hybrid DFT (HSE06) run on In3Ga3Al2N8 (Pm, monoclinic) finished: calculated widest gap near the Fermi level = 2.244 eV, calculated gap between filled and empty levels = 2.244 eV
DFT (PBEsol) run on Pb4SnSe4Te (Cm, monoclinic), neutral Pb vacancy (site 4 of 4), 30 atoms per supercell finished: calculated widest gap near the Fermi level = 0.459 eV, calculated gap between filled and empty levels = 0.000 eV; vs experiment: undoped Pb4SnSe4Te (alloy, Fm-3m): band gap = 0.14 eV (300 K, handbook value)
hybrid DFT (HSE06) run on cubic BaZrO3, Zr-site Cr, 1/8 substitution (remark: doubtful) finished: calculated widest gap near the Fermi level = 2.068 eV; vs experiment: undoped BaZrO3 (cubic perovskite, Pm-3m): band gap = 5.3 eV
HSE06+D3(BJ) run on ZrTeS4 (Pmn21, orthorhombic), S-site Br (site 1 of 4), 1/16 substitution finished: calculated widest gap near the Fermi level = 1.058 eV, calculated gap between filled and empty levels = 0.000 eV
DD-RSH-CAM run on Ga2O3 (R3m, rhombohedral), neutral O vacancy (site 2 of 3), 35 atoms per supercell finished: calculated widest gap near the Fermi level = 4.369 eV, calculated gap between filled and empty levels = 4.369 eV; vs experiment: undoped Ga2O3 (phase not stated): band gap = 4.6 eV (probably optical gap)
DD-PBE0 run on Ba2CoSi2O7 (P-421m), Cu substituting for Co, 1 in 4 (remark: doubtful) finished: calculated widest gap near the Fermi level = 4.117 eV
BLYP run on Sr3GaSb3 (P21/c, monoclinic), Ga-site Cd (site 1 of 2), 1/8 substitution finished: calculated widest gap near the Fermi level = 0.394 eV, calculated gap between filled and empty levels = 0.000 eV
hybrid DFT (HSE06) run on ZnO (F-43m, cubic), O-site H, dopant: H, 12.5% finished: calculated widest gap near the Fermi level = 2.977 eV, calculated gap between filled and empty levels = 0.000 eV; vs experiment: undoped ZnO (zinc blende, F-43m): band gap = 3.27 eV